DFT results

| Formula | Space group | Case | Functional | Remark | Result | experiment |
|---|---|---|---|---|---|---|
| HfZr₄CN₄ | No. 166 | +1.5% uniaxial strain along [0001] | DFT-PBE | - | near-Fermi-level density of states (DOS, window half-width ≈ 0.2 eV) 0.296 states/eV per atom | - |
| ordered Ga₀.₅Al₀.₅P | No. 156 | - | PW91 | - | lowest ω_opt(Γ) (< 0 if imaginary) 90.92 cm⁻¹ | - |
| SnVS₂Se₂ | No. 164 | - | PBE+D3(BJ) | - | net magnetization 0.17 Bohr magnetons per atom | - |
| Ti₃VO₈ | No. 12 | +1.5% biaxial strain in the (100) plane, other dimensions held | DFT-PBEsol | - | net magnetization 0.08 Bohr magnetons per atom | - |
| Ag₂CeAs₂ | No. 164 | - | DFT-PBE | - | mass density 7.502 g/cm^3; average nearest-neighbor distance ⟨d_NN⟩ 2.745 angstrom; cell parameter a 4.351 angstrom; unit-cell parameter c 6.829 angstrom; mean Ag-site bond distance (CN = 7) 2.869 angstrom | - |
| Cd₃ZnSSe₃ | No. 6 | +0.8% biaxial strain in the (001) plane | DFT-PBE | - | cell parameter a 7.025 angstrom; lattice constant b 4.284 angstrom; unit-cell parameter c 7.299 angstrom; mass density 5.077 g/cm^3; average nearest-neighbor distance ⟨d_NN⟩ 2.540 angstrom; shortest bond length from Zn to its first coordination sphere 2.377 angstrom | - |
| HfSnW2N4O4 | Cm | - | DFT-PBEsol | - | hole effective mass (harmonic mean over directions) 2.495 m₀ | - |
| CsRbAgAsCl₆ | No. 216 | - | TPSS | - | average volume per atom 28.8 Å^3/atom | - |
| ordered Ge₀.₃₇₅Si₀.₆₂₅ | No. 8 | - | GFN1-xTB (tight binding) | - | average volume per atom 23.8 Å^3/atom | - |
| La₂PbSnO₆ | No. 123 | - | DFT-PBEsol | doubtful: the average over energy may be far from the value at the Fermi level itself, and can even change the other way | near-Fermi-level density of states (DOS, window half-width ≈ 0.2 eV) 1.473 states/eV per atom | - |
| antifluorite dilithium telluride | - | - | DFT-PBEsol | without LO-TO splitting | highest Γ-point phonon frequency 307 cm⁻¹ | - |
| Mg₂CdSn₅Se₈ | No. 6 | - | DFT-r2SCAN | - | m_e* 0.28 m₀ | - |
| Mg₂GeSiN₄ | No. 7 | at 5 GPa | DFT-PBEsol | - | calculated energy gap 3.62 eV | - |
| SiGe | P3m1 | -1% biaxial strain in the (10-10) plane | DFT-PBEsol | without LO-TO splitting | highest Γ-point phonon frequency 484 cm⁻¹ | Si0.5Ge0.5 (diamond-type random alloy, Fd-3m): highest zone-centre phonon = 490 cm⁻¹ (film, 300 K, Raman scattering) |
| SnPtSSe3 | - | sheet | DFT-r2SCAN | - | average nearest-neighbor distance ⟨d_NN⟩ 2.504 angstrom; height difference Δz between the highest and lowest atoms 3.093 angstrom; cell parameter a 3.732 angstrom; lattice constant b 12.89 angstrom; mean Sn-site bond distance (CN = 6) 2.665 angstrom | - |
| CoFe₂O₄ (cobalt ferrite) | No. 227 | +0.5% biaxial strain in the (001) plane | DFT-PBEsol | - | net magnetization 0.71 Bohr magnetons per atom | unstrained CoFe2O4 (inverse spinel, Fd-3m): saturation moment per atom = 0.529 μB (extrapolated to 0 K) |